1. SnPbCd2Br4I4 [P-1]: rVV10 computed band gap 1.82 eV
2. ZnInF6 [R-3], +2.4% uniaxial strain along [0001], other dimensions held: DFT (LDA) computed band gap 0.00 eV
3. C8H18N2O4 [C2/m]: r2SCAN+D3(BJ) computed band gap 5.46 eV
4. Al3VC2P2 [P-3m1]: hybrid DFT (HSE06) computed band gap 0.00 eV
5. Pd6Au5Cd [P2/m]: TM computed band gap 0.00 eV
6. HCdOF [Pmn21]: SCAN0 computed band gap 4.66 eV
7. PrAgAl3 [I4mm], (100)-plane biaxial strain: -0.75%: PBEsol+U computed band gap 0.00 eV
8. Mn2In3 [P4/m]: DFT (r2SCAN) (remark: not the ground state) computed band gap 0.00 eV
9. Pb4Rh2Au2CN [I4/mmm]: hybrid DFT (HSE06) computed band gap 0.00 eV
10. La4PtZn2Pd [Pmm2], lattice fixed to that of La4PtNi2Pd: hybrid DFT (HSE06) computed band gap 0.00 eV
11. Fe4Co2PdNi [P4mm], -2% uniaxial deformation along [110]: DFT (PBEsol) computed band gap 0.00 eV
12. Cs2InBiBr6 [Fm-3m]: DFT (r2SCAN) computed band gap 0.82 eV
13. Sn4PbGe3Se2Te6 [Pm]: DFT (PBEsol) computed band gap 0.17 eV
14. rock-salt indium monotelluride, P = 1.5 GPa: HSE12s computed band gap 0.00 eV; vs experimental value: InTe (I4/mcm) at ambient pressure: band gap 0.22 eV (polycrystal, optical absorption)
15. NbSi5C6 [P-4m2]: GFN1-xTB (tight binding) computed band gap 0.00 eV
16. ZrMo2O8 (zirconium molybdate) [C2/m]: TASK computed band gap 3.78 eV
17. WMo3S2Te6 [Imm2], (010)-plane biaxial strain: +1.5%: hybrid DFT (HSE06) computed band gap 0.68 eV
18. CaC2 [I4/mmm], at 2 GPa: hybrid DFT (HSE06) computed band gap 2.30 eV
19. Mg2ZnHgTe4 [Amm2]: mBJ computed band gap 1.44 eV
20. Sn2Ge3Si3 [Amm2]: SCAN+rVV10 (remark: doubtful: the gap is so narrow that the bands may be crossed or inverted) computed band gap 0.04 eV
21. Mn2MoS2Se4 [P3m1]: hybrid DFT (HSE06) computed band gap 0.00 eV
22. A15 Mo3Ge [Pm-3n]: LAK computed band gap 0.00 eV; vs experimental value: band gap 0 eV (a metal, no gap)
23. RaO (radium oxide) [F-43m]: LDA+SOC computed band gap 1.02 eV
24. Mg3Hg2SeTe4 [R3m], (0001)-plane biaxial strain: +2%: hybrid DFT (HSE06) computed band gap 1.13 eV
25. Sc4Ag2AuAl [R-3m]: hybrid DFT (HSE06) computed band gap 0.00 eV
26. Cs3BiBr6 (cesium hexabromobismuthate(III)) [Fm-3m]: hybrid DFT (HSE06) computed band gap 4.26 eV
27. CuPN2 [I-42d], -0.8% uniaxial strain along [001]: hybrid DFT (HSE06) computed band gap 3.35 eV
28. MgY2Se4 [C2]: B3PW91 computed band gap 3.62 eV
29. PtAuNiGa [P4/nmm]: mBEEF computed band gap 0.00 eV
30. Cu2In4AsPSe4 [C222]: hybrid DFT (HSE06) computed band gap 0.64 eV
31. Mg8Ag6AlIn [I4/mmm]: hybrid DFT (HSE06) computed band gap 0.00 eV
32. VTi2 [Fd-3m]: LDA (VWN) computed band gap 0.00 eV